Calculated properties

* V2MoO8, sheet, +1% uniaxial strain along a shortest lattice vector: HSE theoretical direct band gap 3.087 eV
* NiCu7In4 [P-3m1], at 16 gigapascals: r²SCAN lattice constant a 4.178 Å, cell parameter along the c axis 10.46 Å, density ρ 10.12 g/cm3, mean NN distance 2.542 Å, shortest Cu–neighbor distance in the first coordination shell 2.513 Å, largest Cu–ligand distance in the first coordination shell 2.982 Å
* ordered Ge0.125Si0.875C [R3m], (0001) plane strained biaxially by -0.8%: r2SCAN+rVV10 effective mass of electrons 0.51 m_e
* ScCuCr2S4 [P4/mmm], at 5 gigapascals: GGA-PBE mean atomic volume 15.7 Å^3/atom
* antifluorite Be2C, -2.25% [111] uniaxial strain: GGA-PBE effective mass of electrons 0.30 m_e
* K2SeBr6 [Fm-3m], (001) plane strained biaxially by +1%: PBE0@PBE theoretical direct band gap 3.683 eV
* fluorite-type SrCl2 [Fm-3m], +2% biaxial strain in the (001) plane, other dimensions held: GGA-PBE hole effective mass (harmonic mean over directions) 1.130 m_e, energy difference ΔE with respect to the unstrained lattice 5.795 meV per atom, mean in-plane normal stress in the tension-positive convention 1.526 GPa
* CrTiN2 [P4/mmm], -1% [001] uniaxial strain: PET-OMat-S (machine-learned potential) mean atomic volume 9.2 Å^3/atom
* Ta3AlC2 MAX phase: vdW-DF-cx theoretical E_gap 0.00 eV
* Sr2ScNbO6 [P4/mmm]: MACE-MPA-0 (machine-learned potential) lowest optical phonon frequency at Γ (imaginary shown as negative) -168.3 1/cm
* 3C-SiC [F-43m], +4.5% biaxial strain in the (001) plane: GGA-PBEsol (remark: without LO-TO splitting) top zone-centre optical mode 735 1/cm; vs expt.: unstrained SiC (3C (zinc blende), F-43m): highest zone-centre phonon 797.5 cm⁻¹ (292 K, FTIR reflectance)
* α-quartz SiO2 [P3121], at 20 gigapascals: PET-MAD-S 1.6 (machine-learned potential) (remark: without LO-TO splitting) top zone-centre optical mode 1157 1/cm; vs expt.: SiO2 (P3221) at ambient pressure: highest zone-centre phonon 1157 cm⁻¹ (1.5 K, infrared reflectivity fit)